Calculated properties

formula & symmetry & case & functional & remark & result & lab value \\
\hline
Ba10P5ClBr4 & R-3m, #166 & - & RPBE & doubtful: it includes the strain energy of another functional's geometry & ΔH_f -1.6 eV per atom & - \\
PbCsBr2I & Pmmm, #47 & - & PBE & - & cell volume per atom 46 Å³ per atom & - \\
Sn & I4/mmm, #139 & - & LDA & doubtful & polycrystalline shear modulus in the Voigt-Reuss-Hill approximation 18.43 GPa; Young's modulus (Voigt–Reuss–Hill average) 48.27 GPa; elastic stiffness coefficient c11 61.97 GPa; elastic stiffness coefficient c12 31.56 GPa; elastic stiffness coefficient c13 28.72 GPa; elastic stiffness coefficient c33 80.39 GPa & Sn (tetragonal, I41/amd): shear modulus = 18.4 GPa, Young's modulus = 49.9 GPa \\
Mo7WN8 & P2/m, #10 & - & PBE & - & density of electronic states g(E) within roughly 0.4 eV on either side of the Fermi level 0.410 states/eV per atom & - \\
Cu2Co & I4/mmm, #139 & biaxially strained by +1% in the (110) plane & MACE-MPA-0 (machine-learned potential) & - & strain-induced change in total energy 0.829 meV/atom; avg. in-plane stress (+ = tension) 1.091 GPa & - \\
Ti2N2S & Cmc21, #36 & - & PBEsol & - & cell volume per atom 18 Å³ per atom & - \\
RhNaO2 & Fd-3m, #227 & - & PBE0@PBE & - & theoretical band gap 3.8 eV & RhNaO2 (R-3m): band gap = 1.8 eV (298 K, UV-vis diffuse reflectance) \\
kieserite-type H2CoSeO5 & - & under biaxial strain of -3% in the (001) plane, other dimensions fixed & PBE & - & magnetic moment per atom 0.3 μ_B/atom & - \\
Al2SeS & P-6m2, #187 & at 1 GPa & PBE+D3(BJ) & - & cell volume per atom 22 Å³ per atom & - \\
MnBiO3 & R3, #146 & - & PBEsol & not the ground state; doubtful: the cells may differ in a second way, such as a distortion that only some of them made, so their differences needn't come from the stated change & max. atomic spin moment m_s 3.635 μB & MnBiO3 (monoclinic perovskite, C2): ordered moment = 3.2 μB (for Mn, 20 K, neutron powder diffraction) \\
NaInO2 & R-3m & - & PBEsol & - & cell volume per atom 12 Å³ per atom & - \\
SnBaF4 & P4/nmm, #129 & - & LDA & - & cell volume per atom 16 Å³ per atom & - \\
monoclinic LiYO2 & P21/c & +2.4% biaxial strain in the (001) plane, other dimensions held & vdW-DF-cx & - & m_e* 0.47 m0 & - \\
Ni3CoGe8 & P4/mmm, #123 & - & LDA & - & cell volume per atom 15 Å³ per atom & - \\
In2Sc3N5 & R-3m, #166 & biaxially strained by +1.5% in the (0001) plane & PET-MAD-S 1.6 (machine-learned potential) & - & cell volume per atom 12 Å³ per atom & - \\
heazlewoodite (Ni3S2) & - & - & PBE & - & a-axis lattice constant 5.726 Å; c 7.135 Å; density 5.906 g cm⁻³; mean NN distance 2.255 Å & a = 5.746, c = 7.134 Å (heazelwoodite, rhombohedral), density = 5.867 g/cm³ (heazlewoodite, at STP) \\
wurtzite GaAs & - & uniaxial strain ε = +0.75% along [0001] & MACE-MPA-0+D3(BJ) (machine-learned potential) & without LO-TO splitting & top zone-centre optical mode 255 1/cm & GaAs (P63mc): highest zone-centre phonon = 267 cm⁻¹ (nanostructure, Raman scattering at room temperature) \\
TaWC2 & P4/mmm & +1.2% biaxial strain in the (100) plane & CHGNet 0.3.0 (machine-learned potential) & - & strain-induced change in total energy 1.429 meV/atom; avg. in-plane stress (+ = tension) 1.820 GPa & - \\
SrSc2Si2 & P4mm & - & PET-OMat-S (machine-learned potential) & - & cell volume per atom 32 Å³ per atom & - \\
Bi2MnTe4 & R-3m, #166 & uniaxial strain ε = +1.5% along [11-20] & PBE+D3(BJ) & not the ground state & max. atomic spin moment m_s 4.253 μB; strain-induced change in total energy 1.042 meV/atom; uniaxial stress (tension positive) 0.726 GPa & unstrained Bi2MnTe4 (R-3m): ordered moment = 4.04 μB (for Mn, 10 K, neutron powder diffraction) \\
LiAsO2 & P4mm, #99 & - & HSE06@PBE & - & theoretical band gap 2.1 eV & - \\
Ga2Al2N3P & Pm & - & HSE06@PBE & - & theoretical direct band gap 1.226 eV & - \\
Nb2HfPb3O9 & Cmmm, #65 & - & LDA (VWN) & - & density of electronic states g(E) within roughly 0.4 eV on either side of the Fermi level 0.302 states/eV per atom & - \\
NiMo3Ti2 & Cm, #8 & at 1.5 GPa & PBE & - & density of electronic states g(E) within roughly 0.2 eV on either side of the Fermi level 1.145 states/eV per atom & - \\